DFT results

r2SCAN run on BaCaHf2O6 (P4/mmm) finished: electron band mass = 0.50 m0
PBEsol+D3 run on In2Al3P2As3 (R3m), at 8 GPa finished: computed E_g^dir = 1.296 eV
PW91 run on monoclinic ordered PdNiGe₀.₅Si₁.₅ (No. 6) finished: volume = 14.2 Å^3/atom
SevenNet-0 (machine-learned potential) run on NaCl-type YbS finished: volume = 22.8 Å^3/atom [expt.: volume 22.87 Å³/atom (diffraction)]
r2SCAN run on Ga₃P₃H₂, 2D slab (remark: doubtful) finished: E_vac − E_CBM = 1.85 eV
PET-OMat-S (machine-learned potential) run on monoclinic Ta₂NbWO₈ (No. 12) (remark: without LO-TO splitting) finished: highest phonon wavenumber at q = 0 (without LO–TO splitting) = 678 1/cm
PBEsol run on alpha-Ga₂O₃ (No. 167), +2.4% uniaxial strain along [0001] finished: computed E_g^dir = 2.243 eV [expt.: unstrained Ga2O3 (α (corundum), R-3c): smallest direct gap 5.3 eV]
PBE run on cubic SnIn₂ (No. 225) finished: formation energy from the elements = 0.05 eV/atom
PBE run on cubic Ba₂TiSnO₆ (No. 225) finished: lowest optical-branch frequency at the BZ center (negative for an imaginary mode) = 118.7 1/cm
LDA run on BC2As (Pmm2), -1% biaxial strain in the (100) plane finished: density of electronic states g(E) within roughly 0.2 eV on either side of the Fermi level = 0.013 states/eV per atom, strain energy per atom = 3.942 meV atom⁻¹, mean in-plane stress (negative in compression) = -6.899 GPa
SevenNet-l3i5 (machine-learned potential) run on orthorhombic OsRu₃B₈ (No. 38) finished: polycrystalline shear modulus in the Voigt-Reuss-Hill approximation = 106.9 GPa, aggregate Young's modulus Y (VRH) = 281.8 GPa
GFN1-xTB (tight binding) run on NbW2MoS8 (P3m1), -3% biaxial strain in the (0001) plane, other dimensions held finished: density of electronic states g(E) within roughly 0.4 eV on either side of the Fermi level = 0.256 states/eV per atom, strain energy per atom = 20.49 meV atom⁻¹, mean in-plane stress (negative in compression) = -6.966 GPa
PBE run on tetragonal Sr₂PtTeO₆ (No. 87) finished: lattice constant a = 5.760 angstrom, lattice parameter c = 8.371 angstrom, density = 7.103 g cm⁻³, average distance from each atom to its closest neighbor = 2.186 angstrom
PBE+D3(BJ) run on trigonal Te (P3121), -3% biaxial strain in the (0001) plane finished: perpendicular strain ε_⊥ along the (0001) normal = 2.385 %
PET-MAD-S 1.6 (machine-learned potential) run on CsBa (C2/m), -0.5% uniaxial strain along [010] finished: volume = 85.3 Å^3/atom
PBEsol run on tetragonal La₂Sb (No. 139), +0.8% biaxial strain in the (001) plane finished: computed VBM–CBM gap = 0.00 eV [expt.: unstrained La2Sb (I4/mmm): band gap 0 eV (a metal, no gap)]
rev-vdW-DF2 run on orthorhombic ordered Cd₀.₅Zn₀.₅Se₀.₅Te₀.₅ (No. 25) finished: volume = 29.6 Å^3/atom
PET-OMat-S (machine-learned potential) run on VTaNb2N4 (P-6m2), P-6m2 order with 9% unlike pairs finished: polycrystalline shear modulus in the Voigt-Reuss-Hill approximation = 209.7 GPa, aggregate Young's modulus Y (VRH) = 515.8 GPa, highest zone-center phonon frequency of the computed cell = 659.7 1/cm, total energy minus that of the P3m1 configuration in which 9% of pairs are unlike = 0.421 meV atom⁻¹, polycrystalline Poisson's ratio ν (Hill average) = 0.230, isotropic aggregate V_P = 7.986 km s⁻¹
PBE+U run on monoclinic MnCoSi₂O₆ (No. 15) finished: formation energy from the elements = -2.62 eV/atom
PBE run on alpha-quartz SiO₂ (No. 152), +3% biaxial strain in the (11-20) plane finished: lattice constant a = 5.131 angstrom, lattice parameter c = 5.672 angstrom, density = 2.350 g cm⁻³, average distance from each atom to its closest neighbor = 1.627 angstrom, shortest O nearest-neighbour distance = 1.624 angstrom, longest O–X distance (X = first-shell neighbor) = 1.630 angstrom [expt.: unstrained SiO2 (low quartz (α-quartz), P3121): a = 4.913 Å; unstrained SiO2 (quartz, P3121): density 2.6 g/cm³ (293 K)]
PET-OMat-S (machine-learned potential) run on wurtzite MgTe (No. 186), -1% biaxial strain in the (0001) plane finished: strain energy per atom = 1.348 meV atom⁻¹, mean in-plane stress (negative in compression) = -0.632 GPa
optB88-vdW run on monoclinic ordered Hf₀.₂₅Ti₀.₇₅O₂ (No. 12) finished: hole effective mass m_h* harmonically averaged over directions = 2.435 m0
SevenNet-l3i5 (machine-learned potential) run on orthorhombic Mg₆As₂BiSb (No. 39) finished: formation energy from the elements = -0.41 eV/atom
GFN1-xTB (tight binding) run on TaSi4C5 (P3m1), +1.5% biaxial strain in the (0001) plane finished: density of electronic states g(E) within roughly 0.2 eV on either side of the Fermi level = 0.333 states/eV per atom, strain energy per atom = 6.354 meV atom⁻¹, mean in-plane stress (negative in compression) = 5.856 GPa
PET-OMat-S (machine-learned potential) run on hexagonal AlP (No. 187) finished: formation energy from the elements = -0.13 eV/atom [expt.: AlP (F-43m): formation enthalpy -39.3 kcal/mol, or -0.852 eV/atom (298 K)]
LDA run on trigonal MgZn₂PAs (No. 156) finished: formation energy from the elements = -0.35 eV/atom
MACE-MPA-0 (machine-learned potential) run on trigonal Ta₂B (No. 164) finished: elastic constant C44 = 69.23 GPa, polycrystalline Poisson's ratio ν (Hill average) = 0.375, isotropic aggregate V_P = 5.156 km s⁻¹, v_t (polycrystal) = 2.306 km s⁻¹, elastic-constant Debye temperature T_D = 317.0 K [expt.: Ta2B (I4/mcm): Debye temperature 328 K (calorimetric, traces of γ-TaB, low-temperature specific heat)]
PBE run on orthorhombic NiSi (No. 62), +3% biaxial strain in the (001) plane finished: lattice constant a = 5.354 angstrom, b = 3.438 angstrom, lattice parameter c = 5.480 angstrom, density = 5.714 g cm⁻³, average distance from each atom to its closest neighbor = 2.310 angstrom, shortest Si nearest-neighbour distance = 2.310 angstrom [expt.: NiSi (Pnma): a = 5.186, b = 3.331, c = 5.625 Å (powder X-ray diffraction, on the paper's own axes); unstrained NiSi (B31 (MnP type), Pnma): density 5.86 g/cm³]
PBEsol run on cubic NiPdSi (No. 216) finished: lowest optical-branch frequency at the BZ center (negative for an imaginary mode) = 226.4 1/cm
WC run on MnPtCoPd (P4mm), on the lattice of MnFeCoPd finished: computed VBM–CBM gap = 0.00 eV
PBE run on tetragonal La₂SbF₂Cl (No. 99), on the lattice of La2AsF2Cl finished: bulk modulus B = 88 GPa
PET-OMat-S (machine-learned potential) run on tetragonal FePd₆Ag (No. 123) (remark: without LO-TO splitting) finished: highest phonon wavenumber at q = 0 (without LO–TO splitting) = 210 1/cm